compound & space group & system & functional & remark & result & experimental value \\
\hline
ScCoSiC & Pmc2$_{1}$, #26 & - & r²SCAN & - & density ρ 4.394 g/cm^3; mean nearest-neighbour distance 1.983 Å; a-axis lattice constant 3.500 Å; lattice parameter b 5.180 Å; lattice constant c 18.01 Å; Si-site bond distance averaged over the first neighbor shell 1.820 Å & - \\
LaYCu$_{2}$O$_{4}$ & P-3m1, #164 & - & r²SCAN & - & bulk modulus B$_{0}$ 117 GPa & - \\
Y$_{3}$Rh$_{2}$NiIn$_{3}$ & P-62m, #189 & - & r²SCAN & - & cell volume per atom 20.7 Å³/atom & - \\
ordered InTe$_{0.5}$Se$_{0.5}$ & Fmmm, #69 & -1.5% biaxial strain in the (010) plane & SCAN+rVV10 & - & strain-induced change in total energy 2.753 meV atom⁻¹; direction-averaged in-plane stress σ$_{ip}$ (positive for tension) -0.975 GPa & - \\
LiZn$_{2}$GaO$_{4}$ & I-42m, #121 & - & PBEsol & - & a-axis lattice constant 4.518 Å; lattice constant c 8.870 Å; density ρ 4.979 g/cm^3; mean nearest-neighbour distance 1.903 Å & - \\
TaNi$_{4}$Al$_{3}$ & P4/mmm, #123 & - & PET-OMat-S (machine-learned potential) & - & cell volume per atom 12.6 Å³/atom & - \\
VMoP2 & P-6m2 & - & PBEsol+DMFT & - & maximum long-time d-shell magnetic moment in the paramagnetic phase 0.287 μB; largest instantaneous d-electron local moment 1.883 μB; quasiparticle mass renormalisation 1.200 & - \\
Ti$_{2}$Ta$_{2}$Nb$_{2}$C$_{3}$ & C2/m, #12 & +0.75% biaxial strain in the (001) plane & PBEsol & - & cell volume per atom 13.5 Å³/atom & - \\
ordered BaIn$_{2.5}$Al$_{1.5}$ & P-4m2, #115 & -1.5% biaxial strain in the (001) plane & PBEsol & - & cell volume per atom 26.1 Å³/atom & - \\
NbSn$_{2}$S$_{6}$ & C2/m, #12 & +3% uniaxial strain along [001] & r²SCAN+D3(BJ) & - & D(E) averaged from about 0.2 eV below to about 0.2 eV above E$_{F}$ 0.196 states/eV per atom; strain-induced change in total energy 1.742 meV atom⁻¹; σ$_{uniaxial}$ (tensile > 0) 0.903 GPa & - \\
Hf$_{3}$PtCu$_{2}$Zn$_{3}$ & P-62m, #189 & - & TM & - & D(E) averaged from about 0.2 eV below to about 0.2 eV above E$_{F}$ 0.793 states/eV per atom & - \\
CaTiF$_{6}$ & Fm-3m, #225 & - & HSE06 & - & computed bandgap 6.99 eV & - \\
Y$_{3}$NbO$_{7}$ & Cmcm, #63 & - & MACE-MPA-0 (machine-learned potential) & - & cell volume per atom 13.5 Å³/atom & - \\
NbC & F-43m, #216 & - & r²SCAN & - & formation energy per atom -0.15 eV per atom & NbC (Fm-3m): formation enthalpy -138.9 kJ/mol, or -0.7198 eV/atom (298 K) \\
SrCaMg2Ag4 & Pmm2 & +1.2% biaxial strain in the (010) plane & r²SCAN-L & - & computed bandgap 0.00 eV & - \\
SnBiO$_{4}$ & I-4m2, #119 & - & optB88-vdW & - & D(E) averaged from about 0.2 eV below to about 0.2 eV above E$_{F}$ 0.321 states/eV per atom & - \\
AgGa$_{3}$AsPSe$_{2}$ & P1, #1 & - & r²SCAN & - & cell volume per atom 23.1 Å³/atom & - \\
Mn4Co5 & I4/mmm & +2.4% uniaxial strain along [100] & r²SCAN & - & D(E) averaged from about 0.2 eV below to about 0.2 eV above E$_{F}$ 0.413 states/eV per atom; spin polarization near the Fermi level -23.13 %; largest atomic spin magnetic moment 3.528 μB; strain-induced change in total energy 2.839 meV atom⁻¹; σ$_{uniaxial}$ (tensile > 0) 3.050 GPa & - \\
CoIrNi$_{2}$Cu$_{2}$ & C2/m, #12 & on the lattice of CoIrPt2Cu2 & PBEsol+SOC & - & D(E) averaged from about 0.2 eV below to about 0.2 eV above E$_{F}$ 1.278 states/eV per atom; largest atomic spin magnetic moment 1.855 μB; magnitude of the largest atomic orbital magnetic moment 0.124 μB & - \\
TiSn$_{3}$S$_{6}$Se$_{2}$ & C2, #5 & - & rev-vdW-DF2 & doubtful: it includes the strain energy of another functional's geometry & formation energy per atom -0.59 eV per atom & - \\
AgPt$_{7}$ & R-3m, #166 & - & SevenNet-l3i5 (machine-learned potential) & - & bulk modulus B$_{0}$ 220 GPa & - \\
Re$_{2}$GaC & P6$_{3}$/mmc, #194 & - & MS0 & - & D(E) averaged from about 0.2 eV below to about 0.2 eV above E$_{F}$ 0.760 states/eV per atom & - \\
CoCu7 & Fm-3m & - & PET-OMat-S (machine-learned potential) & not the ground state & lowest optical phonon frequency at Γ (imaginary shown as negative) 118.2 cm-1 & - \\
Hf$_{2}$ZrTiO$_{8}$ & C2/m, #12 & +1.5% biaxial strain in the (001) plane, other dimensions held & GAM & - & harmonic mean of the directional hole effective masses 2.373 m_0 & - \\
C$_{7}$H$_{8}$S & P2$_{1}$, #4 & +3.6% biaxial strain in the (010) plane, other dimensions held & SCC-DFTB+LJ (tight binding) & - & computed bandgap 4.41 eV & - \\
wurtzite InP & P63mc & -1.6% biaxial strain in the (10-10) plane & Vashishta (force field) & - & cell volume per atom 25.4 Å³/atom & unstrained InP (F-43m): volume 25.41 Å³/atom (diffraction) \\
IrFe$_{5}$ & C2/m, #12 & - & PBEsol & - & average distance from the Fe site to its 12 nearest neighbors 2.463 Å & - \\
TaVW2 & Fm-3m & - & vdW-DF2 & - & cell volume per atom 16.8 Å³/atom & - \\
Ba$_{3}$Au$_{2}$Zn$_{2}$P$_{4}$ & P-3m1, #164 & at 8 GPa & AM05 & - & D(E) averaged from about 0.4 eV below to about 0.4 eV above E$_{F}$ 0.182 states/eV per atom & - \\
C24H15F6O8PSe8 & P-1 & - & SevenNet-l3i5+D3(BJ) (machine-learned potential) & - & lowest optical phonon frequency at Γ (imaginary shown as negative) -812.0 cm-1 & - \\
LiTiRhSn & F-43m, #216 & - & HSE06 & doubtful & harmonic mean of the directional hole effective masses 0.832 m_0 & - \\
TaNb$_{2}$ZrS$_{8}$ & P-6m2, #187 & - & r²SCAN+D3(BJ) & - & computed bandgap 0.00 eV & - \\